Benchmark for NdOBr (P4/nmm)

Volume
- calculated, r2SCAN: 21.98 Å³/atom
- calculated, r2SCAN+D4: 20.92 Å³/atom
- calculated, PBEsol: 19.66 Å³/atom
- calculated, r2SCAN+rVV10: 20.4 Å³/atom
- calculated, rev-vdW-DF2: 20.02 Å³/atom
- lab: 20.49 Å³/atom (diffraction)

Lattice constant c
- calculated, rev-vdW-DF2: 7.443 Å
- lab: 7.597 Å (powder X-ray diffraction)
- lab: 7.579 Å (PbFCl type)
- lab: 7.619 Å (PbFCl type)

Lattice constant a
- calculated, PBEsol: 3.967 Å
- calculated, rev-vdW-DF2: 4.017 Å
- lab: 4.024 Å (PbFCl type)
- lab: 4.01 Å (PbFCl type)
- lab: 4.017 Å (PbFCl type)